Computed values

Within MACE-MPA-0 (machine-learned potential), Y4GeO8 in C2/m (remark: without LO-TO splitting) is found to have a highest Γ-point phonon frequency of 718 cm⁻¹.

Within PBEsol, HgMgTe2 in I-42d (P = 3 GPa) (remark: without LO-TO splitting) is found to have a highest Γ-point phonon frequency of 282 cm⁻¹.

AlV3Nb2 in R-3m was studied in PBEsol (remark: without LO-TO splitting), where its highest Γ-point phonon frequency equals 457 cm⁻¹.

Zn3Cd3SeTe5 in P3m1 (under uniaxial strain of +3% in the [0001] direction, other dimensions fixed) was studied in Stillinger-Weber (force field) (remark: without LO-TO splitting), where its highest Γ-point phonon frequency equals 282 cm⁻¹.

YNiGa in P63/mmc was studied in HSE06 (remark: without LO-TO splitting), where its highest Γ-point phonon frequency equals 218 cm⁻¹.

Within r2SCAN, orthorhombic InYO3 (+1.6% (010) biaxial strain) (remark: without LO-TO splitting) is found to have a highest Γ-point phonon frequency of 600 cm⁻¹. Experimentally, unstrained InYO3 (P63cm) has a highest zone-centre phonon of 611 cm⁻¹ (powder, 295 K, Raman).

CuAg2RbS2 in I4/mmm was studied in MACE-MPA-0 (machine-learned potential) (remark: without LO-TO splitting), where its highest Γ-point phonon frequency equals 416 cm⁻¹.

Within rVV10, GaIn3Se3S in R3m (shear strain of +1.5% between the [1-100] and [0001] directions) (remark: without LO-TO splitting) is found to have a highest Γ-point phonon frequency of 255 cm⁻¹.

IrBaSiO6 in P312 (uniaxial strain ε = +1% along [11-20]) was studied in r2SCAN (remark: without LO-TO splitting), where its highest Γ-point phonon frequency equals 748 cm⁻¹.

Within MACE-MPA-0+D3(BJ) (machine-learned potential), LiRbSeO4 in F-43m (remark: without LO-TO splitting) is found to have a highest Γ-point phonon frequency of 878 cm⁻¹.

Within PET-MAD-S 1.6 (machine-learned potential), Zr2N2Te in P63/mmc (-2% (0001) biaxial strain) (remark: without LO-TO splitting) is found to have a highest Γ-point phonon frequency of 571 cm⁻¹.

TaAlBa2O6 in P4/mmm was studied in PBEsol (remark: without LO-TO splitting), where its highest Γ-point phonon frequency equals 704 cm⁻¹.

Within r2SCAN, AlGa2As3 in Cmc21 (remark: without LO-TO splitting) is found to have a highest Γ-point phonon frequency of 355 cm⁻¹.

LiCsH2 in R3m was studied in PBEsol (remark: without LO-TO splitting), where its highest Γ-point phonon frequency equals 833 cm⁻¹.

MgZrF6 in R-3 was studied in r2SCAN (remark: without LO-TO splitting), where its highest Γ-point phonon frequency equals 655 cm⁻¹.

Within PBEsol, NiCoLa2O6 in R-3 (shear strain of +3.6% between the [11-20] and [1-100] directions) (remark: doubtful; without LO-TO splitting) is found to have a highest Γ-point phonon frequency of 575 cm⁻¹.